Computed values

crystal & symmetry & system & observed & theory & remark & volume [Å³ per atom] \\
\hline
Ga2Se2Te & I4_1md & +3% isotropic strain within the (100) plane & unstrained Ga2Se2Te (I41md): volume = 28.26 Å³/atom (diffraction) & DFT (PBEsol) & - & 29.6 \\
TiVC & R-3m & - & - & r2SCAN meta-GGA & - & 12.0 \\
LiSrP & P-6m2 & - & - & DFT (PBEsol) & - & 21.8 \\
NaCaCdInBr6 & R3 & - & - & r2SCAN+rVV10 & - & 31.2 \\
Ge3Si2C & I-4m2 & P = 5 GPa & - & GFN1-xTB (tight binding) & - & 18.8 \\
AsSeBr & P6_3mc & - & - & PBEsol+D3(BJ) & - & 23.6 \\
In2Ga2P3As & R3m & - & - & r2SCAN meta-GGA & - & 23.6 \\
Cu2In & Cmcm & +1.5% isotropic strain within the (001) plane & - & DFT (PBEsol) & - & 15.0 \\
CaPd2As2 & I4/mmm & - & - & r2SCAN meta-GGA & - & 19.0 \\
In3GaAlSb5 & R3m & - & - & HSE06 hybrid DFT & - & 32.7 \\
Fr5CuO2Po & P4/mmm & - & - & r2SCAN+rVV10 & - & 39.5 \\
FeRuSi8 & Cmmm & - & - & BEEF-vdW & - & 15.0 \\
B1 zinc oxide & - & - & ZnO (P63mc): volume = 11.90 Å³/atom (293 K, diffraction) & DFT-LDA & - & 9.3 \\
In2Ga2Al3P7 & R3m & - & - & PET-OMat-S (machine-learned potential) & - & 22.4 \\
Ta3Ni2 & I4/mmm & - & - & DFT (PBEsol) & - & 14.8 \\
Ba2Au3Pb & Pmm2 & - & - & r2SCAN meta-GGA & - & 30.0 \\
In2Ga2Al3N7 & R3m & - & - & PET-OMat-S (machine-learned potential) & - & 12.4 \\
InAlMo2O8 & P-3m1 & - & - & PET-MAD-S 1.6 (machine-learned potential) & - & 16.2 \\
Na4Be4As3P & Imm2 & - & - & r2SCAN meta-GGA & - & 18.3 \\
HfAuCuIn & F-43m & - & - & r2SCAN meta-GGA & - & 17.7 \\
CdYSn2 & P4/mmm & - & - & DFT-LDA & - & 23.2 \\
BaTeS2 & P4mm & - & - & HSE06 hybrid DFT & - & 28.4 \\
yavapaiite-type BaGeP2O8 & - & - & volume = 12.95 Å³/atom (293 K, diffraction) & AM05 & - & 13.2 \\
Cd3Zn2Se4Te & Imm2 & - & - & SevenNet-l3i5 (machine-learned potential) & - & 28.3 \\
Sr2Ag2AsPO8 & Amm2 & -1% strain applied along the [010] axis & - & r2SCAN meta-GGA & - & 14.6 \\
Pt2Ge2TeS & P2_1 & - & - & DFT (PBEsol) & - & 18.7 \\
Mg3GeO & Pm-3m & - & - & rev-vdW-DF2 & - & 15.0 \\
VPd2Al & Fm-3m & - & - & SCAN+rVV10 & not the ground state & 14.3 \\
Ba2MnTeO6 & Fm-3m & - & volume = 13.82 Å³/atom (2 K, diffraction) & MACE-MPA-0 (machine-learned potential) & not the ground state & 14.5 \\
Sc2Se & P6_3/mmc & - & - & r2SCAN meta-GGA & - & 22.9 \\
ScTiZr6Cu4 & I4mm & - & - & SOGGA & - & 18.1 \\
indium oxide (In2O3) & R3m & - & In2O3 (R-3c): volume = 12.61 Å³/atom (diffraction) & DFT-LDA & - & 13.2 \\